Formula	Symmetry	Functional	Volume [Å³ per atom]	measured
Sc-Co-Ga compound ScCo7Ga16	C2/m, no. 12	r2SCAN	16	-
wurtzite-stannite Cu2MgSiSe4	-	r2SCAN+rVV10	22	volume 21.98 Å³/atom (293 K, diffraction)
SrIn2P2 (strontium indium phosphide)	R-3m, no. 166	HSE06+D3	25	SrIn2P2 (P63/mmc): volume 25.86 Å³/atom (90 K, diffraction)
Tl4In2Cr3HfTi2Se16	C2, no. 5	r2SCAN	27	-
Cd2Al4Cr3Te12 (cadmium aluminum chromium telluride)	C2/m, no. 12	r2SCAN+rVV10	30	-
Ga3Al2O6(AsO4)	R-3, no. 148	r2SCAN+rVV10	10	-
Na5InTe3 (sodium indium telluride)	Pnma, no. 62	r2SCAN+rVV10	30	-
Ta4Pt3Se6S8	P-3, no. 147	r2SCAN	22	-
TiNb3Re2B4 (titanium niobium rhenium boride)	Amm2, no. 38	LDA	11	-
CuTi3N2 (copper titanium nitride)	P63/mmc, no. 194	r2SCAN	11	-
HfTi2C2Bi2	R-3m, no. 166	r2SCAN	18	-
CoAlB (cobalt aluminum boride)	Cmcm, no. 63	r2SCAN	10	-
SrPb2Cd2S3F4	P-4m2	r2SCAN	20	-
CoNiAlSi (cobalt nickel aluminum silicide)	F-43m, no. 216	r2SCAN	11	-
LaRu2Si2 (lanthanum ruthenium silicide)	I4/mmm, no. 139	r2SCAN	18	-
Sr-La-Ga compound SrLa2Ga5	R-3m, no. 166	r2SCAN+rVV10	26	-
LaMgAlSiN4	I-4, no. 82	r2SCAN	12	-
Zr-Pd-Cu-Pb compound Zr4Pd3CuPb4	P-43m, no. 215	r2SCAN	22	-
Na2Sc6S9 (sodium scandium sulfide)	P-31m, no. 162	r2SCAN	20	-
KLiSn2O2F6	Pnma, no. 62	HSE06	15	-
InNbO3 (indium niobium oxide)	R-3, no. 148	r2SCAN	18	-
PbAl2S3 (lead aluminum sulfide)	P-31m, no. 162	r2SCAN	25	-
Y4GaN3 (yttrium gallium nitride)	P63/mmc, no. 194	r2SCAN	17	-
La-Cu-Al compound La6Cu16Al7	Fm-3m, no. 225	r2SCAN	18	-
Th3Sb2F6	P-62m, no. 189	r2SCAN+rVV10	20	-
GaAl3O6	Ia-3	HSE06	9	-
Rh-Au-Zn compound RhAuZn2	Fm-3m, no. 225	r2SCAN	14	-
Ir-In-Ga compound Ir2InGa	P4/mmm, no. 123	r2SCAN	15	-
CoTi3TaO10 (cobalt titanium tantalum oxide)	P-1, no. 2	r2SCAN+U	12	-
MoTe2O7	P21/c, no. 14	r2SCAN	15	volume 14.51 Å³/atom (diffraction)
BiAuO2 (bismuth gold oxide)	Immm, no. 71	r2SCANh	18	-
Na2Tb3Mg2Zr2B8	P-3m1, no. 164	r2SCAN+rVV10	16	-